| compound | space group | lab value | functional | bulk modulus [GPa] |
|---|---|---|---|---|
| IrNi4Rh3 | C2/m, No. 12 | - | DFT-r2SCAN | 234 |
| Y2CoZn2 | C2/m | - | DFT-r2SCAN | 69 |
| B2GdOs2 | Fddd, No. 70 | - | DFT-r2SCAN | 209 |
| GeSc4Se3 | Cmmm, No. 65 | - | DFT-r2SCAN | 84 |
| AlGeSr2 | Amm2, No. 38 | - | DFT-r2SCAN | 37 |
| C10H14B2Cl4N2O4Pt | P-1, No. 2 | - | r2SCAN+rVV10 | 17 |
| Ni6PtSb | Fm-3m, No. 225 | - | DFT-r2SCAN | 196 |
| AsBa6Pt2 | C2/m, No. 12 | - | r2SCAN+rVV10 | 14 |
| AuNaTe | P6_3/mmc, No. 194 | - | r2SCAN+rVV10 | 39 |
| Ni5Ta | Cmmm, No. 65 | - | DFT-r2SCAN | 234 |
| Cu7O12Y | Im-3, No. 204 | - | DFT-r2SCAN | 210 |
| SmPt2Si2 | P4/nmm | - | DFT-r2SCAN | 165 |
| GaLa12Ni6 | Im-3, No. 204 | - | DFT-r2SCAN | 40 |
| MgNi4Si2 | I4/mcm, No. 140 | - | DFT-r2SCAN | 171 |
| AuCuY | Cmcm, No. 63 | - | DFT-r2SCAN | 92 |
| diyttrium carbide | P-3m1, No. 164 | - | r2SCAN+rVV10 | 63 |
| SrPd4B | P6/mmm | - | DFT-r2SCAN | 124 |
| Bi2Ni | C2/m, No. 12 | - | DFT-r2SCAN | 44 |
| Bi4La5S | Immm, No. 71 | - | r2SCAN+rVV10 | 57 |
| C9H9Br3N2O3 | P-1, No. 2 | - | r2SCAN+rVV10 | 14 |
| ScGe2 | I41/amd | - | DFT-r2SCAN | 86 |
| LaPd8 | I4/mmm | - | DFT-r2SCAN | 145 |
| Al6Cu6Mg | Immm, No. 71 | - | DFT-r2SCAN | 120 |
| Co2O8PbV2 | I4_1cd, No. 110 | - | r2SCAN+U | 90 |
| Ba2Se5Si | Cm, No. 8 | - | r2SCAN+rVV10 | 32 |
| AsP | P2_1/m, No. 11 | - | r2SCAN+rVV10 | 28 |
| Pd(O2)F2 | P-1 | - | r2SCAN+rVV10 | 38 |
| NaLa2OsO6 | P21/c | - | DFT-r2SCAN | 116 |
| Ca2SnS4 | Pbam | - | DFT-r2SCAN | 61 |
| F7InMnZr | Cmcm, No. 63 | - | r2SCAN+U | 69 |
| BiIn6Mg5 | Immm, No. 71 | - | DFT-r2SCAN | 46 |
| AlMgO4Sc | R3m, No. 160 | AlMgO4Sc (rhombohedral YbFe2O4-type layered, R-3m): bulk modulus 143 GPa (300 K, high-pressure synchrotron powder XRD) | DFT-r2SCAN | 180 |